Ag2 Ca3 Mg1 [#123] by DFT-r2SCAN -> energy of formation -0.2 eV/atom
Al5 Co2 Ni2 Ru1 [#8] by MACE-MPA-0 (machine-learned potential) -> shear modulus (Hill average) 84.79 GPa, Young's modulus (Hill average) 220.1 GPa, Poisson's ratio (Hill average) 0.298, longitudinal speed of sound in a polycrystal 6.780 km/s, transverse speed of sound in a polycrystal 3.639 km/s, elastic Debye temperature 525.2 K
Al5 Co1 Ni2 Ru2 [#123], (110) slab, 6.2-Å-thick slab by DFT-r2SCAN -> work function 4.9 eV
PbCdSn2S4 [C2/m] by PET-MAD-S 1.6 (machine-learned potential) -> bulk modulus 41 GPa
Zr10Ga6C [P-31m], neutral B interstitial, 34-atom cell by DFT-r2SCAN -> largest shift of a host atom 0.089 Å
Mg3 S7 Zn4 [#8] by DFT-r2SCAN -> lattice constant a 12.91 Å, lattice constant b 3.886 Å, lattice constant c 11.70 Å
Ga1 Ni2 O4 [#141], germanium dopant on a gallium site, 1 of 4 replaced by DFT-r2SCAN -> substitution energy 0.0 eV
Au3 In1 Sc2 [#164], neutral gold vacancy (next to 6 Au, 3 In and 5 Sc), supercell of 36 atoms by DFT-r2SCAN -> density of states within about 0.4 eV of the Fermi level 0.495 states/eV per atom
MnPd4CuNi3 [Fmm2] by DFT-HSE06 -> density of states within about 0.4 eV of the Fermi level 0.271 states/eV per atom, spin polarisation near the Fermi level -23.18 %, largest spin moment on one atom 4.156 μB
Bi1 Ga1 Pd2 Ti2 [#122], (110) slab, 8.6-Å-thick slab by DFT-HSE06 -> electron affinity 3.9 eV
Ba7 Bi2 La1 Se4 [#1], large pair separation by HISS -> density of states within about 0.4 eV of the Fermi level 0.577 states/eV per atom
Al6 Ge5 [#167], palladium dopant on an aluminum site, 1 of 24 replaced by DFT (LDA) -> theoretical gap between filled and empty levels 0.000 eV
Ag2 Ca1 Sr1, slab cut parallel to the (110) plane, ~11 Å thick by DFT (LDA) -> work function 2.0 eV
orthorhombic iron tetraboride, aluminum dopant on an iron site, 1 of 8 replaced by DFT-r2SCAN -> density of states within about 0.4 eV of the Fermi level 0.305 states/eV per atom
Rh1 Sn1 Zr6 [#200], gold dopant on a rhodium site, 1 of 4 replaced by DFT-r2SCAN -> lattice constant a 5.534 Å, mean distance from the doped site to its 12 nearest neighbours 3.115 Å, change in volume per atom 0.620 %
tin dichloride (SnCl2) [#12], neutral interstitial tin, supercell of 27 atoms by DFT-HSE06 -> theoretical widest gap near the Fermi level 1.862 eV, theoretical gap between filled and empty levels 1.862 eV; vs measured: undoped SnCl2 (Pnma): band gap = 3.9 eV (300 K, diffuse reflectance)